{"formula": "Sr2CP2BrI", "sg": "Cm", "xc": "evGW@r2SCAN", "computed smallest direct gap [eV]": 3.588}
{"formula": "KAlSbH", "sg": "R3m", "case": "+2% (0001) biaxial strain, out-of-plane dimension fixed", "xc": "PBEsol", "computed smallest direct gap [eV]": 1.703}
{"formula": "Sn3Si2Ge2C3", "sg": "Cm", "xc": "SG4", "density of states within about 0.4 eV of the Fermi level [states/eV per atom]": 0.189}
{"formula": "Pt2GeSi", "sg": "Cm", "xc": "PBEsol", "density of states within about 0.2 eV of the Fermi level [states/eV per atom]": 0.317, "shear modulus (Hill average) [GPa]": 22.70, "Young's modulus (Hill average) [GPa]": 65.11, "Drude plasma energy (mean over directions) [eV]": 7.867, "resistivity times mean free path, ρλ (mean over directions) [10⁻¹⁶ Ω m²]": 9.016, "Poisson's ratio (Hill average)": 0.434}
{"formula": "magnesium zinc telluride (MgZn2Te3)", "sg": "P-3m1", "xc": "PBEsol", "lowest optical phonon at the zone centre (negative if imaginary) [cm⁻¹]": -35.66}
{"formula": "barium vanadium palladium oxide (BaV2PdO8)", "sg": "P-3", "xc": "r2SCAN+D3(BJ)-ATM", "lowest optical phonon at the zone centre (negative if imaginary) [cm⁻¹]": 83.71, "mean electronic relative permittivity": 5.288, "long-wavelength refractive index (mean over directions)": 2.300, "birefringence (extraordinary less ordinary index)": -0.260}
{"formula": "chalcopyrite BeSnAs2", "sg": "I-42d", "xc": "HSE06", "computed smallest direct gap [eV]": 1.556}
{"formula": "kawazulite (Bi2Te2Se)", "case": "uniaxial strain ∥ [1-100]: -1.5%", "xc": "r2SCAN+D3(BJ)", "lattice constant a [Å]": 4.259, "lattice constant c [Å]": 31.01, "density [g/cm³]": 7.621, "mean distance to the nearest neighbour [Å]": 3.041, "shortest distance from Te to its first shell of neighbours [Å]": 3.030, "longest distance from Te to its first shell of neighbours [Å]": 3.038, "experimental value": "unstrained Bi2Te2Se (R-3m): a = 4.281, c = 29.922 Å (powder X-ray diffraction); unstrained Bi2Te2Se (kawazulite, R-3m): density 8.08 g/cm³ (calculated from X-ray cell)"}
{"formula": "Ta-V-Cu-Zn compound TaVCu6Zn4", "sg": "I4/mmm", "xc": "AM05", "remark": "doubtful: it includes the strain energy of another functional's geometry", "energy of formation [eV/atom]": -0.03}
{"formula": "Pb3Sn2SeTe4", "sg": "I4mm", "case": "at 1.5 GPa", "xc": "PET-OMat-S (machine-learned potential)", "volume [Å³/atom]": 32.3}
{"formula": "Al2N", "sg": "R-3m", "xc": "r2SCAN+D3(BJ)", "density of states within about 0.2 eV of the Fermi level [states/eV per atom]": 0.152}
{"formula": "ZrTaMo2", "sg": "Fm-3m", "case": "on the lattice of ZrTaNb2", "xc": "SCAN+rVV10", "computed band gap [eV]": 0.00}
{"formula": "tin lead silicide (Sn2PbSi5)", "sg": "Cmm2", "xc": "SCAN", "volume [Å³/atom]": 25.3}
{"formula": "magnesium vanadium oxide (Mg3V2O8)", "sg": "R-3m", "xc": "r2SCAN", "energy of formation [eV/atom]": -2.82}
{"formula": "Ga2AlPBi2", "sg": "Imm2", "xc": "PBEsol", "remark": "without LO-TO splitting", "top optical phonon [cm-1]": 356}
{"formula": "InGa2PAs2", "sg": "I-4m2", "xc": "HSE06", "volume [Å³/atom]": 23.8}
{"formula": "Nb-W-Mo compound NbW2Mo9", "sg": "Immm", "case": "+1.5% equibiaxial strain in (010)", "xc": "HSE06", "volume [Å³/atom]": 15.9}
{"formula": "lanthanum nickel tin germanide (LaNiSn2Ge)", "sg": "I4mm", "xc": "WC", "density of states within about 0.2 eV of the Fermi level [states/eV per atom]": 0.319}
{"formula": "Na3PSe3S", "sg": "R3m", "xc": "mBEEF", "energy of formation [eV/atom]": -0.91}
{"formula": "Ni-Pd-In compound Ni3PdIn8", "sg": "Pm-3m", "xc": "r2SCAN", "volume [Å³/atom]": 20.1}
{"formula": "yttrium scandium fluoride (YScF6)", "sg": "Fm-3m", "xc": "r2SCAN+D3(BJ)-ATM", "mean electronic relative permittivity": 1.995, "long-wavelength refractive index (mean over directions)": 1.413, "birefringence (extraordinary less ordinary index)": 0.000}
{"formula": "mohite (Cu2SnS3)", "xc": "r2SCAN", "lowest optical phonon at the zone centre (negative if imaginary) [cm⁻¹]": 57.12}
{"formula": "lanthanum lutetium tungsten oxide (LaLu5WO12)", "sg": "P1", "xc": "PET-OMAD-S (machine-learned potential)", "remark": "without LO-TO splitting", "top optical phonon [cm-1]": 762}
{"formula": "Ga2AlBAs4", "sg": "I-42m", "xc": "PET-OMAD-S (machine-learned potential)", "lowest optical phonon at the zone centre (negative if imaginary) [cm⁻¹]": 86.79, "mean lattice thermal conductivity at 300 K [W/(m K)]": 30.61, "lattice thermal conductivity across the c axis at 300 K [W/(m K)]": 32.42, "lattice thermal conductivity along the c axis at 300 K [W/(m K)]": 26.98, "mean lattice thermal conductivity at 300 K with a single isotope of each element [W/(m K)]": 31.09}